Calculated properties

Ga3Al2As4Sb (space group R3m), +1.6% biaxial strain in the (0001) plane
functional: SevenNet-l3i5 (machine-learned potential)
volume per atom: 25.4 Å³/atom

Mn3Pt (space group P-4m2)
functional: SevenNet-0 (machine-learned potential)
remark: doubtful
volume per atom: 12.8 Å³/atom
measured: Mn3Pt (Pm-3m): volume = 14.08 Å³/atom (diffraction)

Ru2NbVN4 (space group Cm)
functional: PBE
volume per atom: 10.0 Å³/atom

Ag3Al5 (space group No. 123)
functional: PBEsol
volume per atom: 16.4 Å³/atom

B1 AgCl, initial structure: rock salt
functional: LDA
volume per atom: 19.2 Å³/atom
measured: volume = 21.33 Å³/atom (diffraction)

Hf2TaNbN4 (space group No. 156), 10% unlike-species pairs, P3m1 ordering
functional: PBEsol
volume per atom: 10.9 Å³/atom

CsBaI3 (space group No. 221)
functional: TPSS
volume per atom: 63.3 Å³/atom

ZnSiN2 (space group R3m)
functional: PBE+D3
volume per atom: 10.6 Å³/atom

BaSrZrSnO6 (space group No. 129)
functional: rigid-ion Morse (force field)
volume per atom: 14.2 Å³/atom

Zn2HfSiO6 (space group No. 146)
functional: PBEsol
volume per atom: 10.1 Å³/atom

NbMo3Se2Te6 (space group No. 44)
functional: rVV10
volume per atom: 25.6 Å³/atom

γ-In2S3 (space group No. 164)
functional: PET-OMat-S+D3(BJ) (machine-learned potential)
volume per atom: 22.3 Å³/atom
measured: In2S3 (R-3c): volume = 21.83 Å³/atom (diffraction)

HfZrSi2O8 (space group No. 119)
functional: PET-MAD-S 1.6 (machine-learned potential)
volume per atom: 10.9 Å³/atom

LaLuTi2O6 (space group No. 123)
functional: MACE-MPA-0 (machine-learned potential)
volume per atom: 11.9 Å³/atom

Ag2LiScCl6 (space group Fm-3m)
functional: PBE
volume per atom: 23.9 Å³/atom

Hf2N2O (space group C2/c), -1% biaxial strain in the (001) plane
functional: SevenNet-0 (machine-learned potential)
volume per atom: 12.5 Å³/atom